[PBEsol0] trigonal Cd1 Hg1 S4 Zn2 [P3m1], +1.2% biaxial strain in the (0001) plane: calculated smallest direct gap = 2.178 eV
[PET-OMat-S (machine-learned potential)] 2H delafossite copper aluminum oxide, -3.6% biaxial strain in the (0001) plane: energy relative to the unstrained cell = 30.58 meV/atom, mean in-plane stress, positive in tension = -14.25 GPa
[GFN1-xTB (tight binding)] cubic ruthenium [Fm-3m]: bulk modulus = 216 GPa [measured: Ru (P63/mmc): bulk modulus 320.8 GPa (298 K, isothermal)]
[PBEsol] GeTiO4 [F-43m], on the lattice of GeSiO4 (remark: doubtful): hole mass (harmonic mean over directions) = 2.307 m_e
[PBEsol] trigonal Hf1 N3 Ti1 Zr1 [P3m1], +1.6% biaxial strain in the (0001) plane, other dimensions held: calculated band gap = 0.00 eV
[LDA] rhombohedral Cd1 N2 Si1 [R3m], -0.5% biaxial strain in the (0001) plane: volume = 11.7 Å³/atom
[AM05] Sc2AlN3 [C2/m] (remark: doubtful: it includes the strain energy of another functional's geometry): formation energy = -1.63 eV/atom
[GW (G0W0 from PBE)] cubic CaTiO3 [Pm-3m]: calculated band gap = 3.39 eV [measured: CaTiO3 (orthorhombic perovskite, Pnma): band gap 3.5 eV]
[r²SCAN] WGeSi [C2/m], +1.2% biaxial strain in the (010) plane: density of states within about 0.4 eV of the Fermi level = 0.169 states/eV per atom, energy relative to the unstrained cell = 5.799 meV/atom, mean in-plane stress, positive in tension = 5.438 GPa
[r²SCAN] tetragonal Cd1 Se2 Zn1 [P-4m2], +1% biaxial strain in the (001) plane: lattice constant a = 4.188 Å, lattice constant c = 5.890 Å, density = 5.397 g/cm³, mean distance to the nearest neighbour = 2.522 Å, shortest distance from Zn to its first shell of neighbours = 2.480 Å, longest distance from Zn to its first shell of neighbours = 2.480 Å
[RPBE] tetragonal Co3 Nb2 Ru3 [P-4m2], +1% uniaxial strain along [100]: density of states within about 0.2 eV of the Fermi level = 1.072 states/eV per atom
[PET-OMat-S (machine-learned potential)] tetragonal Co1 Ir1 Ni1 Si6 [I4mm] (remark: without LO-TO splitting): highest zone-center phonon = 377 cm-1